DFT results

compound	space group	system	measured	method	cell volume per atom [A^3/atom]
cubic Ag2O	Pn-3m	-	volume = 17.50 Å³/atom (diffraction)	DFT-PBEsol	17.4
S3 Se1 W2	Cm	-	-	MACE-MPA-0+D3(BJ) (machine-learned potential)	18.4
3R-MoSSe	R3m	at 3 GPa	-	PBE+D3(BJ)	17.4
O7 P2 Si1	P6_3/m	started as P63	O7 P2 Si1 (P21/c): volume = 11.01 Å³/atom (diffraction)	MACE-MPA-0+D3(BJ) (machine-learned potential)	11.7